Sb2AsTe2 [C2/m] | rev-vdW-DF2 | mean density of states in a window of roughly ±0.4 eV centred on EF: 0.309 states/eV per atom
ordered InAs0.25Sb0.75 [C2/m], (010) facet, 4.2 Å film | HSE06 (remark: doubtful: it includes the strain energy of another functional's geometry) | surface energy σ: 0.33 J m-2
Al7Ag3Y3Ge [P1], far pair | optB86b-vdW | mean density of states in a window of roughly ±0.4 eV centred on EF: 0.398 states/eV per atom
BiCuCa [P4/nmm] | r²SCAN | V/N: 24.4 A^3/atom
ZrGeSeTe3 [Cmc21] | rVV10 | reciprocal of the direction-averaged inverse hole effective mass: 0.511 m₀
Ga2AgAsSe2 [I-4m2], (100) facet, 10.0 Å film | BLYP (remark: doubtful: it includes the strain energy of another functional's geometry) | surface energy σ: 0.25 J m-2
ordered Hg0.6Zn0.4S [Cm] | r²SCAN | V/N: 23.2 A^3/atom
ordered In0.2Al0.8N [Imm2] | DD-r2SCANH | calculated width of the largest electronic gap close to EF: 4.205 eV | calculated HOMO-LUMO gap: 4.205 eV [measured: In0.2Al0.8N (alloy, P63mc): band gap = 4.44 eV (film, in the basal plane, 300 K, spectroscopic ellipsometry)]
Bi3Mg3Ca [R-3], neutral Mg vacancy, 28-atom cell | r²SCAN | mean density of states in a window of roughly ±0.4 eV centred on EF: 0.238 states/eV per atom
RhCaP [P213] | PBEsol | mean density of states in a window of roughly ±0.4 eV centred on EF: 0.306 states/eV per atom | polycrystalline shear modulus in the Voigt-Reuss-Hill approximation: 19.34 GPa | Young's modulus E in the Hill approximation: 54.55 GPa | elastic constant C11: 110.2 GPa | elastic constant C12: 97.09 GPa | elastic constant C44: 38.27 GPa
ordered CdS0.4Se0.4Te0.2 [Cm], (010) facet, 8.6 Å film | HSE06 | EA: 3.92 eV
cubic Laves phase Rh2La, Pt-on-Rh substitution, 1 in 16 | OFR2 (remark: doubtful) | mean density of states in a window of roughly ±0.4 eV centred on EF: 0.623 states/eV per atom